First-principles data

Crystal & Space group & System & experiment & Functional & Remark & Result \\
\hline
Mo2 Nb1 S10 Ti2 & No. 8 & - & - & r²SCAN+rVV10 & - & density of states within about 0.4 eV of the Fermi level 0.468 states/eV per atom \\
D019 MoIr3 (10-10) surface & - & 14.2 Å thick film & - & HSE06 & - & work function 4.96 eV \\
Ni4 Pd1 & No. 87 & - & - & PBEsol+DMFT & - & largest lasting moment of a d shell in the paramagnet 0.415 μB; largest instantaneous moment of a d shell 1.043 μB; mass enhancement of the quasiparticles 2.561 \\
Ga2 Ni3 Sc1 (10-10) surface & No. 194 & 7.0 Å thick film & - & HSE06 & doubtful: it includes the strain energy of another functional's geometry & surface energy 2.02 J/m2 \\
SnPo & F-43m & (110) surface, 12.7 Å film & - & PET-MAD-S 1.6 (machine-learned potential) & doubtful: the cells may differ in a second way, such as a distortion that only some of them made, so their differences needn't come from the stated change & surface energy 0.12 J/m2 \\
Cd1 Li2 Sb1 & - & (110) thin film, roughly 7 Å in thickness, outermost Cd sites occupied by Tl & - & PBEsol & - & density of states within about 0.2 eV of the Fermi level 0.122 states/eV per atom \\
Hf5 Sb2 Sn1 & No. 15 & - & - & r²SCAN+D3(BJ)-ATM & - & density of states within about 0.4 eV of the Fermi level 0.649 states/eV per atom \\
Cu1 Ge2 Hf1 (100) surface & No. 129 & 9.4 Å thick film & - & vdW-DF-cx & - & work function 4.35 eV \\
Ni3Ag3Au2In16 & I222 & - & - & r2SCAN & - & mean distance from Ni to its 10 nearest neighbours 2.820 Å \\
Heusler TiCo2Sn (110) surface & No. 225 & 6.4 Å thick film & - & PBEsol & - & magnetic moment 0.01 μB/atom \\
pyrite-type PbO2 & No. 205 & substitutional germanium impurity at the lead site (GePb), 1 out of 16 & - & r2SCAN & - & lattice constant a 5.322 Å; mean distance from the doped site to its 6 nearest neighbours 1.942 Å; change in volume per atom -2.469 % \\
MnPd2Ga & - & (100) film, about 8 Å thick ({110} on the underlying tetragonal axes), with In for the outermost Ga & - & LDA & doubtful & spin polarisation near the Fermi level -17.82 % \\
Cu4 Mo1 (110) surface & No. 139 & 5.4 Å thick film & - & r2SCAN & - & mean distance to the nearest neighbour 2.488 Å; distance between the film's outermost nuclei 3.522 Å; shortest distance between two atoms 2.482 Å \\
Cd1 O4 Sn1 Zn2 & No. 6 & substitutional indium impurity at the cadmium site (InCd), 1 out of 4 & - & r²SCAN+rVV10 & doubtful: the moment doesn't fit the electron count, so bands are partly filled on this k-mesh & net spin moment of the cell 0.556 μB; largest spin moment on one atom 0.030 μB \\
Ba1 Rh1 Zn2 & No. 160 & - & - & LDA & - & density of states within about 0.4 eV of the Fermi level 0.517 states/eV per atom \\
Al1 H5 K2 & No. 123 & substitutional tin impurity at the aluminum site (SnAl), 1 out of 4 & - & r2SCAN & doubtful: the moment doesn't fit the electron count, so bands are partly filled on this k-mesh & net spin moment of the cell 0.556 μB; largest spin moment on one atom 0.058 μB \\
W2RuNi & I4/mmm & - & - & r2SCAN & - & formation energy 0.04 eV/atom \\
scheelite-type YAsO4 & No. 88 & - & a = 4.982, c = 11.207 Å (single crystal, single-crystal X-ray diffraction); YAsO4 (chernovite, I41/amd): density 4.866 g/cm³ (single crystal, calculated from X-ray cell) & r2SCAN & - & density 5.389 g/cm³; mean distance to the nearest neighbour 1.811 Å; lattice constant a 5.005 Å; lattice constant c 11.21 Å; mean distance from As to its 4 nearest neighbours 1.706 Å \\
Sr2ZnGa4Ge3 & P-4m2 & neutral Ga vacancy (site 3 of 3), 30-atom cell & - & PBEsol & - & density of states within about 0.4 eV of the Fermi level 0.320 states/eV per atom \\
Al1 Cu1 Ga1 Ti6 & No. 174 & - & - & HSE12 & - & calculated band gap 0.00 eV \\
Y2Cu2Ga & Cmmm & (110) surface, 11.6 Å film & - & SG4 & - & density of states within about 0.2 eV of the Fermi level 0.699 states/eV per atom \\
Ge4 Si5 Sn3 & No. 8 & neutral tin-site vacancy (VSn) (next to 2 Ge and 2 Si), 24-atom simulation cell & - & PBEsol & - & density of states within about 0.4 eV of the Fermi level 0.203 states/eV per atom \\
As2 Cu1 Yb1 & No. 129 & - & - & AM05 & - & density of states within about 0.4 eV of the Fermi level 0.279 states/eV per atom \\
Mg2SiO4 & Cmc21 & W substituting for Si, 1 in 10 & - & mBEEF & doubtful: the run may have ended in a false, metastable or unconverged electronic or spin state & net spin moment of the cell 2 μB; largest spin moment on one atom 1.492 μB \\
Rb2Hg4ScAlTe8 & P222 & - & - & MACE-MPA-0 (machine-learned potential) & - & bulk modulus 12 GPa \\
Eu1 Hg3 & - & (0001) thin film, slab thickness of about 8 Å & - & WC & not the ground state & calculated band gap 0.00 eV \\
Al6 As4 Ga1 P3 & No. 44 & - & - & DD-r²SCANH & - & calculated widest gap near the Fermi level 2.339 eV; calculated gap between filled and empty levels 2.339 eV \\
Mg3 Pb4 Se7 (100) surface & No. 12 & 8.3 Å thick film & - & PBEsol & - & calculated smallest direct gap 0.571 eV \\
Hf1 Nb1 Ni1 Si2 & No. 12 & substitutional manganese impurity at the nickel site (MnNi), 1 out of 6 & - & r2SCAN & - & density of states within about 0.4 eV of the Fermi level 0.486 states/eV per atom \\
V7WMo4Pd4 & I4mm & - & - & PET-MAD-S 1.6 (machine-learned potential) & - & formation energy -0.20 eV/atom \\
Ge2 Sb1 Zr5 & No. 69 & neutral native zirconium interstitial (Zr_{i}), 32-atom simulation cell & - & LDA & - & density of states within about 0.4 eV of the Fermi level 0.767 states/eV per atom \\
Ag2TeI6 & R-3 & - & - & HSE06+D3 & - & elastic constant C44 3.19 GPa; Poisson's ratio (Hill average) 0.292 \\